BaFe₂Al₉ (space group P6/mmm); DFT-PBEsol; volume: 17.7 A^3/atom
HgSO4 (space group Pmn21); SevenNet-0+D3(BJ) (machine-learned potential); volume: 13.1 A^3/atom [lab value: volume = 12.59 Å³/atom (diffraction)]
Pd₃P (space group Pnma), tellurium incorporated on the phosphorus sublattice (Te_P), 1 out of 8; r²SCAN+D3(BJ)-ATM; DOS near E_F (about ±0.4 eV): 0.357 states/eV per atom
rhombohedral Sb2Te3 (space group R-3m), neutral Te interstitial, under +3% of biaxial strain in the (0001) plane, 35-atom cell, Te-rich; PET-OMat-S+D3(BJ) (machine-learned potential); defect formation energy: 2.11 eV
MgAgN (space group Pnma); RPBE; DOS near E_F (about ±0.4 eV): 0.155 states/eV per atom
Ba₂Se₃S (space group P1); DFT-PBE; mass per unit volume: 4.558 g cm⁻³; mean nearest-neighbour (NN) spacing: 2.661 Å; cell parameter a: 4.951 Å; length of lattice vector b: 5.407 Å; unit cell dimension c: 8.621 Å; ⟨d_NN⟩ for S: 2.289 Å
Lu₂O₃(0001) (space group P3̄m1), 16.9 Å thick film; HSE06@PBE; calculated band gap: 5.84 eV [lab value: bulk Lu2O3 (Ia-3): band gap = 5.5 eV]
Nb₂Cd₃P₄ (space group P4̄3m); PET-OMAD-S (machine-learned potential); volume: 21.4 A^3/atom
GaAl2Sb3 (space group Imm2); MACE-MPA-0 (machine-learned potential); volume: 29.9 A^3/atom
CrNbS₄ (space group P6̄m2); rVV10 (remark: doubtful: a missing or small moment may come from starting with too little spin, or none); DOS near E_F (about ±0.4 eV): 0.498 states/eV per atom
PdTe₂ (space group Pa3̄), cobalt incorporated on the palladium sublattice (Co_Pd), 1 out of 8; SevenNet-l3i5 (machine-learned potential); ΔE_sub: 0.31 eV
rock-salt TiN (space group Fm-3m), (001) surface, 12.6 Å film; WC; WF: 2.93 eV [lab value: TiN (Fm-3m): work function = 4.5 eV (approximate value)]
Ge₂SSe (space group Pmc2₁), 2D slab, 2L; SCAN (remark: doubtful); CBM depth below vacuum: 3.45 eV
Ti4AlGeC2 (space group P-6m2), neutral Al-on-Ge antisite, under -1.2% of biaxial strain in the (0001) plane (on the ordered crystal's own axes), 32-atom cell; DFT-PBE; DOS near E_F (about ±0.4 eV): 0.390 states/eV per atom
SnHgSeTe (space group R3m), sheet, 1 layer; PBE+D3(BJ); mean nearest-neighbour (NN) spacing: 2.785 Å; vertical distance between the top and bottom atoms: 5.091 Å; cell parameter a: 4.416 Å
VMoPt4 (space group C2/m); MACE-MPA-0 (machine-learned potential); Hill shear modulus: 121.4 GPa; Young's modulus E in the Hill approximation: 316.4 GPa
Ru₂PAs (space group Pmn2₁); PET-MAD-S 1.6 (machine-learned potential); Hill shear modulus: 84.57 GPa; Young's modulus E in the Hill approximation: 219.1 GPa
GaAlPSb (space group R3m), neutral aluminum-site vacancy (V_Al), biaxial ε_∥ = -2.25%, (0001) plane in the ordered lattice's basis, cell size 28 atoms, μ_i at pure-element values; DFT-r2SCAN; defect formation energy: 1.29 eV
Ta5WNb2C6 (space group Pm); PET-OMat-S (machine-learned potential); bulk modulus B: 268 GPa
HfSnS₄ (space group C2/m), 2D slab, 3L; DFT (LDA); CBM depth below vacuum: 6.57 eV
In2SeS (space group Pmn21); PET-MAD-S 1.6+D3(BJ) (machine-learned potential); volume: 25.2 A^3/atom
MgAl₂Si₂(112̄0) (space group P3̄m1), 4.1 Å thick film; DFT-PBEsol; ionization energy: 4.54 eV
Cr₃Ge (space group Pm3̄n); DFT-PBEsol; DOS near E_F (about ±0.4 eV): 0.744 states/eV per atom
monoclinic Ga₂O₃, neutral gallium-site vacancy (V_Ga) (6-fold site), supercell size: 30 atoms; DFT-r2SCAN; mean radial displacement of the defect's first coordination shell (positive outward): 0.192 Å; max. displacement of host atoms: 0.386 Å
LuScSi₂O₇ (space group C2); DFT-PBEsol; calculated largest spacing between adjacent energy levels near the Fermi level: 4.527 eV; calculated HOMO-LUMO energy gap ΔE_HL: 4.527 eV
Li4Ag2BiSb (space group P-4m2); AM05 (remark: doubtful: it includes the strain energy of another functional's geometry); alloy formation enthalpy from the F4̄3m parent compounds Li₂AgBi and Li₂AgSb: 2.139 meV atom⁻¹
galena (PbS) (space group Fm3̄m), neutral lead-on-sulfur antisite (Pb_S), supercell size: 54 atoms; DFT-HSE06 (remark: doubtful); total magnetic moment per cell: 2 μB
A15 Nb₃Ge, bismuth incorporated on the germanium sublattice (Bi_Ge), 12.5% Bi-doped; DFT-r2SCAN; cell parameter a: 5.173 Å; mean dopant–neighbour distance over the 12 closest atoms: 2.978 Å; change in average atomic volume: 1.651 %
TaNbRu₂ (space group P4/mmm); DFT-r2SCAN; volume: 15.9 A^3/atom
PbCdTe₂(100) (space group Pmn2₁), 4.6 Å thick film; DFT-PBE; ionization energy: 5.16 eV
YOCl(101) (space group P4/nmm), 6.6 Å thick film; DFT-PBE; CBM depth below vacuum: 1.98 eV
marcasite FeTe₂(001), 11.5 Å thick film; DFT-PBEsol (remark: doubtful); mean nearest-neighbour (NN) spacing: 2.445 Å; slab thickness between the outermost nuclei: 9.662 Å; minimum distance between any two atoms: 2.376 Å